In the lab, unstrained La2Ti2O7 (monoclinic perovskite, P21) shows a band gap of 3.8 eV. At the r2SCAN+SOC level, orthorhombic La2Ti2O7 (space group Cmc21) (sheared by +3.6% between the [010] and [100] axes) shows a theoretical energy band gap of 3.28 eV.
Measurements on PdSeS (alloy, Pbca) find a band gap of 0.65 eV. At the revTPSS level, PdSeS (space group Pca21) shows a theoretical energy band gap of 0.00 eV.
At the DFT-PBE level, a 2D form of MoReS4 (isotropic in-plane strain of -0.8%) shows a theoretical energy band gap of 0.00 eV.
At the HSEsol level, Sn3SeTe2 (space group C2/m) shows a theoretical energy band gap of 0.00 eV.
In the lab, CuNbO3 (C2/m) shows a band gap of 2.0 eV. At the DFT (r2SCAN) level, CuNbO3 (space group R-3c) shows a theoretical energy band gap of 0.42 eV.
According to RPBE, Sc2PtPdBi2 (space group R3m) has a theoretical energy band gap of 0.00 eV.
At the hybrid DFT (HSE06) level, a sheet of CdSnI4 shows a theoretical energy band gap of 2.73 eV.
In experiments on Ir (Fm-3m), the band gap is 0 eV (a metal, no gap). At the DFT-PBE level, fcc Ir shows a theoretical energy band gap of 0.00 eV.
At the HSE06@PBE level, CdZnSeTe (space group Pmm2) (biaxially strained by -1% in the (001) plane) shows a theoretical energy band gap of 1.49 eV.
At the GW (G0W0 from LDA) level, Na2Mg2CS (space group P4mm) shows a theoretical energy band gap of 1.25 eV.
At the DFT (LDA) level, ordered Mg0.4Hg0.6Te (space group Imm2) (sheared by +1.5% between the [100] and [010] axes) shows a theoretical energy band gap of 0.30 eV.
When unstrained KHg2 (Imma) is measured, the band gap is 0 eV (a metal, no gap). At the DFT-PBEsol level, KHg2 (space group Imma) (uniaxially strained by +1.2% along [100]) shows a theoretical energy band gap of 0.00 eV.